Computed values

triclinic sodium lutetium platinum sulfide Na7Lu8PtS16 [No. 1] by HSE06 -> calculated band gap 1.6 eV
tetragonal Li-Sn compound LiSn3(116) surface [No. 139] by r2SCAN+rVV10 -> surface energy 0.5 J/m²
orthorhombic Y-Ir-Al compound Y2Ir2Al [No. 71] by r²SCAN -> magnetic moment 0.0 μB per atom
cubic antiperovskite Ba3SnO(110) surface by r2SCAN+rVV10 -> surface energy 0.7 J/m²
cubic Cu-Pb compound Cu26Pb [No. 225] by PBEsol -> density 9.67 g/cm³, states at Fermi level 0.22 per eV per atom
cubic magnesium nickel oxide Mg26NiO27 [No. 225] by r²SCAN -> density 3.74 g/cm³, energy above competing phases 2 meV/atom, cohesive energy 5.25 eV/atom
Y2Ir2Cd [Immm], (011) surface by r²SCAN -> surface energy 1.4 J/m²
tetragonal Sc-Au compound Sc2Au3(112) surface [No. 139] by r²SCAN -> work function 3.7 eV
cubic Au-Hf-Al compound Au2HfAl(311) surface [No. 225] by r2SCAN+rVV10 -> surface energy 1.7 J/m²
cubic Li-Rh-In compound Li2RhIn [No. 216] by r2SCAN+rVV10 -> formation energy -0.4 eV per atom
B2 ZrOs(100) surface by r²SCAN -> work function 3.4 eV
orthorhombic scandium osmium boride ScOs3B4 [No. 63] by r2SCAN+rVV10 -> volume 11 Å³ per atom; vs experiment: volume = 10.68 Å³/atom (diffraction)
trigonal YGeI [No. 164] by r2SCAN+rVV10 -> barrier to sliding 1.22 meV/Å², barrier to sliding, at the harder gap if there are two 1.22 meV/Å²
AlB2-type zirconium diboride(10-11) surface by r2SCAN+rVV10 -> work function 4.2 eV; vs experiment: ZrB2 (P6/mmm): work function = 3.67 eV (extrapolated to 0 K; increases linearly with temperature, thermionic emission)
orthorhombic Y-Ir-Ga compound Y2Ir2Ga(112) surface [No. 71] by r²SCAN -> surface energy 1.3 J/m²
cubic barium calcium sulfide BaCa15S16 [No. 229] by r²SCAN -> volume 24 Å³ per atom
trigonal SrGaSiH [No. 156] by r2SCAN+rVV10 -> volume 18 Å³ per atom; vs experiment: volume = 19.00 Å³/atom (diffraction)
trigonal yttrium aluminum chloride YAlCl [No. 164] by r2SCAN+rVV10 -> formation energy -1.4 eV per atom
orthorhombic cerium rhodium silicide CeRhSi2(010) surface [No. 63] by r2SCAN+rVV10 -> surface energy 2.1 J/m²
rhombohedral Ba2AgO2Br(10-17) surface [No. 166] by r2SCAN+rVV10 -> surface energy 0.6 J/m²
cubic Hf-Cu-Zn compound HfCu2Zn [No. 225] by r2SCAN+rVV10 -> formation energy -0.2 eV per atom
tetragonal copper magnesium oxide CuMg26O27 [No. 139] by HSE06 -> calculated band gap 3.3 eV
orthorhombic molybdenum osmium boride Mo2OsB2(100) surface [No. 58] by r2SCAN+rVV10 -> work function 4.7 eV
cubic Zn16AsS15 [No. 217] by r²SCAN -> shear modulus 27 GPa, Young's modulus 73 GPa